With N12, we obtain for Ba3AsCl3 (Pm-3m, no. 221) (remark: doubtful) a static k value of 12.9.

With DFT (PBEsol), we obtain for Ca2SF2 (P-3m1, no. 164) (+4.5% shear deformation between [0001] and [1-100]) a static k value of 9.5.

Calculations on TlScF6 (R-3) (+2.4% uniaxial strain along [0001]) with r2SCAN meta-GGA yield a static k value of 8.5.

With r2SCAN meta-GGA, we obtain for HfZrO4 (P-4m2, no. 115) (1/1 superlattice) (remark: doubtful: two programs disagree under PBEsol) a static k value of 74.8. When Hf0.5Zr0.5O2 (orthorhombic Pca2_1 (ferroelectric), Pca21) is measured, the static permittivity is 32 (film, 10 nm, 300 K, capacitance-electric field measurement).

Calculations on RbKAuAs (Ama2, no. 40) (under an applied pressure of 3 GPa) with DFT (PBEsol) (remark: doubtful) yield a static k value of 12.0.

Calculations on Ba2Ag2S2Se (C2/m, no. 12) with DFT (PBEsol) (remark: doubtful) yield a static k value of 13.3.

Calculations on LaAlSe2 (P21/m, no. 11) with r2SCAN meta-GGA yield a static k value of 32.3.

With r2SCAN meta-GGA, we obtain for Mg6SO3Se2 (P1, no. 1) (under an applied pressure of 3 GPa) a static k value of 10.9.

With r2SCAN meta-GGA, we obtain for rhombohedral KNbO3 (R3m, no. 160) (-0.75% [1-100] uniaxial strain) a static k value of 123.9. When unstrained KNbO3 (perovskite, Amm2) is measured, the static permittivity is 700 (298 K).

With DFT (PBEsol), we obtain for Ca6S5Se (C2/m, no. 12) a static k value of 11.8.

With r2SCAN meta-GGA, we obtain for Mg2Zn2STe3 (Pmm2, no. 25) (+2% [100] uniaxial strain) a static k value of 9.5.

With r²SCAN+D4, we obtain for isokite (CaMgPO4F) a static k value of 12.9.

Calculations on BaSn2O3 (C2/c, no. 15) (+0.75% shear deformation between [001] and [010]) with DFT (PBEsol) yield a static k value of 18.3.

With DFT (PBEsol), we obtain for NaSrAlH6 (F-43m, no. 216) (+3% shear deformation between [001] and [110]) a static k value of 11.3.

Calculations on hexagonal CdS (+1% [0001] uniaxial strain) with DFT (PBEsol) (remark: doubtful) yield a static k value of 9.7. When unstrained CdS (P63mc) is measured, the static permittivity is 9.53 (single crystal, SAW substrate).

Calculations on CsRb2KS2 (P-4m2, no. 115) with r2SCAN meta-GGA yield a static k value of 6.2.